DFT results

Within Buckingham (force field), TiO2(B) (uniaxially strained by +0.5% along [010]) is found to have an atomic volume of 12.0 Å3/atom. When unstrained TiO2 (P42/mnm) is measured, the volume is 10.39 Å³/atom (300 K, diffraction).
Within PET-OMAD-S (machine-learned potential), As1 Bi1 Ga3 P1 in #44 is found to have an atomic volume of 24.4 Å3/atom.